A sheet of IrSnSe4 in C2/m (1 layer) was studied in HSE06+D3(BJ) (remark: doubtful: it includes the strain energy of another functional's geometry), where its ΔH$_f$ equals -0.2 eV atom⁻¹. Within GGA-PBEsol, TaMoWAl in I4/mmm is found to have an isotropic aggregate V$_P$ of 4.785 km/s, a transverse wave speed c$_T$ in a polycrystalline solid of 2.224 km/s and a Debye temperature from elastic wave velocities of 296.1 K. A (10$\bar{1}$0)-cut slab of Mo$_2$Zn (~12 Å thick ({211} of the parent cubic lattice), outermost Mo replaced by Nb) was studied in r²SCAN, where its density of states N(E) averaged over approximately E$_F$ ± 0.2 eV equals 0.569 states/eV per atom, its degree of spin polarisation around E$_F$ equals 19.77 % and its largest single-site spin moment (m$_{max}$) equals 0.235 μ_B. Gd2S3-type Y$_2$O$_3$ was studied in HSE, where its a equals 5.955 angstrom, its unit-cell parameter b equals 3.306 angstrom, its unit-cell parameter c equals 12.94 angstrom, its mass per unit volume equals 5.889 g/cc, its mean nearest-neighbor separation equals 2.257 angstrom and its min. internuclear distance equals 2.213 angstrom. Measurements on Y2O3 (cubic, Ia-3) find a density of 5.03 g/cm³ (theoretical density). an epsilon-Cu$_3$Sn(001) slab in No. 59 (t$_{film}$ = 4.8 Å) was studied in HSEsol, where its computed bandgap equals 0.0 eV. As measured, bulk Cu3Sn (Cmcm) has a band gap of 0 eV (metallic, no gap). A neutral vacant Na site (VNa) (site 2 of 2) in Na$_2$LiScCl$_6$ in No. 146 (40-atom supercell) was studied in HSE, where its net magnetic moment of the simulation cell (spin only) equals 1 μ_B and its largest single-site spin moment (m$_{max}$) equals 0.091 μ_B. Within GAM, a Ni$_4$ZnAl(100) slab in No. 12 (t$_{film}$ = 3.8 Å) is found to have a density of states N(E) averaged over approximately E$_F$ ± 0.2 eV of 1.032 states/eV per atom. Within rev-vdW-DF2, Hf2TaNbC4 in I4/mmm is found to have a density of states N(E) averaged over approximately E$_F$ ± 0.4 eV of 0.282 states/eV per atom. A neutral vacant O site (VO) (next to 1 Bi and 1 Ta) in K$_4$Ta$_3$BiO$_{12}$ in No. 229 (40-atom supercell) was studied in HISS, where its computed largest energy gap near the Fermi level equals 2.256 eV and its computed energy of the lowest unoccupied state relative to the highest occupied state equals 2.256 eV. Within GGA-PBEsol, the (010) surface of orthorhombic CoSe2 in Pnnm (14.3 Å film) is found to have a density of states N(E) averaged over approximately E$_F$ ± 0.2 eV of 0.483 states/eV per atom. Si incorporated on the P sublattice (SiP) (site 2 of 3) in GaAl$_5$P$_6$ in No. 157 (sublattice concentration 1/18) was studied in MACE-MPA-0 (machine-learned potential), where its energy of substitution equals 2.0 eV. a Pb$_5$SSe$_2$Te$_2$(010) slab in No. 71 (t$_{film}$ = 9.3 Å) was studied in r²SCAN, where its VBM depth below vacuum equals 4.6 eV. Within r2SCAN+D3(BJ), neutral interstitial Se ($\mathrm{Se_{i}}$) in Y$_8$Si$_3$Te$_3$Se in No. 166 (30-atom supercell, referenced to the pure elements) is found to have a formation enthalpy of -5.3 eV. Y incorporated on the Ba sublattice (YBa) (site 2 of 2) in 6H-BaFeO$_3$ (sublattice concentration 1/6) was studied in GGA-PBEsol, where its density of states N(E) averaged over approximately E$_F$ ± 0.4 eV equals 0.332 states/eV per atom, its degree of spin polarisation around E$_F$ equals -65.49 %, its net magnetic moment of the simulation cell (spin only) equals 19 μ_B and its largest single-site spin moment (m$_{max}$) equals 3.397 μ_B. S incorporated on the Se sublattice (SSe) in LaPd$_4$Se$_2$ in No. 136 (sublattice concentration 1/8) was studied in SCAN (remark: doubtful: it includes the strain energy of another functional's geometry), where its energy of substitution equals -0.1 eV. Mn incorporated on the Fe sublattice (MnFe) in LiFeO$_3$ in No. 148 (sublattice concentration 1/8) was studied in GGA-PBEsol, where its net magnetic moment of the simulation cell (spin only) equals 1.003 μ_B and its largest single-site spin moment (m$_{max}$) equals 2.097 μ_B.